DFT results

Task: estimate the MACE-MPA-0 (machine-learned potential) result for zinc tin trioxide (space group No. 13).
Answer: average volume per atom 11.7 Å³/atom

Q: What does PET-OMat-S (machine-learned potential) give for W2MoO9 (space group No. 65)?
A: The average volume per atom is 15.5 Å³/atom.

Task: estimate the MACE-MPA-0+D3(BJ) (machine-learned potential) result for ordered Ga0.5Al0.5P (space group No. 8).
Answer: average volume per atom 20.3 Å³/atom

Task: estimate the DFT (PBEsol) result for BaHg2As2 (space group No. 139) (uniaxial [110] strain of -1.2%).
Answer: average volume per atom 25.3 Å³/atom

Task: estimate the r2SCAN meta-GGA result for Sc2Cd3SnO8 (space group No. 8) (uniaxial [001] strain of +3%).
Answer: average volume per atom 14.1 Å³/atom

Task: estimate the DFT (PBEsol) result for ScInO3 (space group No. 148) (biaxially strained by -0.5% in the (0001) plane).
Answer: average volume per atom 13.0 Å³/atom

Task: estimate the DFT (PBEsol) result for Sn4SiGe3 (space group P3m1) (+1.5% biaxial strain in the (0001) plane).
Answer: average volume per atom 28.8 Å³/atom

Experimentally, SrSnO3 (Pnma) has a volume of 13.13 Å³/atom (diffraction).
Q: What does DFT (PBEsol) give for cubic perovskite strontium tin oxide?
A: The average volume per atom is 13.3 Å³/atom.

Task: estimate the PET-OMat-S (machine-learned potential) result for Ga2AsSb (space group Cm).
Answer: average volume per atom 21.9 Å³/atom

In experiments on MgCl2 (P-3m1), the volume is 22.68 Å³/atom (diffraction).
Q: What does MACE-MPA-0 (machine-learned potential) give for anhydrous magnesium chloride (space group No. 136)?
A: The average volume per atom is 22.5 Å³/atom.

Task: estimate the PBE+D3(BJ) result for ordered MoS1.25Te0.75 (space group No. 6) (uniaxial [010] strain of +2%).
Answer: average volume per atom 20.0 Å³/atom

Q: What does PET-MAD-S 1.6+D3(BJ) (machine-learned potential) give for In2AlP2As (space group No. 8) (uniaxial [010] strain of -2%)?
A: The average volume per atom is 24.1 Å³/atom.

As measured, unstrained LiH (Fm-3m) has a volume of 8.16 Å³/atom (diffraction).
Task: estimate the DFT (PBE) result for lithium hydride (space group No. 225) (biaxially strained by -1.2% in the (111) plane).
Answer: average volume per atom 8.0 Å³/atom

Task: estimate the PET-OMat-S+D3(BJ) (machine-learned potential) result for AlB3N4 (space group Imm2) (at 6 GPa).
Answer: average volume per atom 9.1 Å³/atom

Q: What does MEAM (force field) give for Pt3Cu (space group Pmmm) (at 2.5 GPa)?
A: The average volume per atom is 14.3 Å³/atom.

Task: estimate the DFT (PBEsol) result for double perovskite Rb2AgSbCl6 (biaxially strained by +1.2% in the (111) plane).
Answer: average volume per atom 29.2 Å³/atom

Task: estimate the MACE-MPA-0 (machine-learned potential) result for Co2Pt3PdNi2 (space group No. 25) (biaxially strained by -1% in the (100) plane).
Answer: average volume per atom 13.4 Å³/atom

Task: estimate the DFT (PBEsol) result for Mn3InC (space group No. 221).
Answer: average volume per atom 11.5 Å³/atom

Task: estimate the PET-OMat-S (machine-learned potential) result for MnFeCo2 (space group No. 99) (uniaxial [100] strain of -0.5%).
Answer: average volume per atom 10.4 Å³/atom

Q: What does DFT (PBEsol) give for PbSiGe2 (space group No. 115) (uniaxial [110] strain of -3%)?
A: The average volume per atom is 25.6 Å³/atom.

Task: estimate the DFT-LDA result for Mg2Cd (space group No. 63) (uniaxial [010] strain of +2.4%).
Answer: average volume per atom 20.3 Å³/atom

Q: What does PET-OMat-S (machine-learned potential) give for ScPb2SbO6 (space group No. 123) (P4/mmm ordered phase, 67% dissimilar pairs)?
A: The average volume per atom is 13.8 Å³/atom.

Q: What does PBE+U give for CsFePO4 (space group No. 33)?
A: The average volume per atom is 18.1 Å³/atom.

In experiments on Bi (R-3m), the volume is 35.38 Å³/atom (diffraction).
Q: What does DFT (PBE) give for simple cubic Bi (space group Pm-3m)?
A: The average volume per atom is 35.0 Å³/atom.

In experiments on unstrained BaZrO3 (Pm-3m), the volume is 14.73 Å³/atom (diffraction).
Task: estimate the DFT (PBEsol) result for cubic barium zirconium oxide (biaxially strained by +1% in the (111) plane).
Answer: average volume per atom 14.9 Å³/atom

Task: estimate the DFT-LDA result for sodium chromium oxide (space group No. 12).
Answer: average volume per atom 9.5 Å³/atom

Experiment gives HfN (Fm-3m) a volume of 11.53 Å³/atom (diffraction).
Task: estimate the DFT (PBE) result for delta-hafnium(III) nitride.
Answer: average volume per atom 11.7 Å³/atom

Task: estimate the DFT (PBEsol) result for ordered PtGe0.25Si0.75 (space group No. 36) (biaxially strained by +1% in the (001) plane).
Answer: average volume per atom 15.4 Å³/atom

Q: What does GFN1-xTB (tight binding) give for Sn2GeSi (space group Pmm2) (+0.75% biaxial strain in the (001) plane)?
A: The average volume per atom is 27.8 Å³/atom.

Task: estimate the DFT (PBEsol) result for ordered Mg0.5Zn0.5Te (space group No. 156).
Answer: average volume per atom 30.6 Å³/atom

In experiments on unstrained GeO2 (P42/mnm), the volume is 9.21 Å³/atom (diffraction).
Q: What does PBEsol+D3(BJ) give for rutile germanium(IV) oxide (uniaxial [100] strain of +1%)?
A: The average volume per atom is 9.4 Å³/atom.

Q: What does DFT (PBEsol) give for AlWCO (space group No. 156)?
A: The average volume per atom is 11.6 Å³/atom.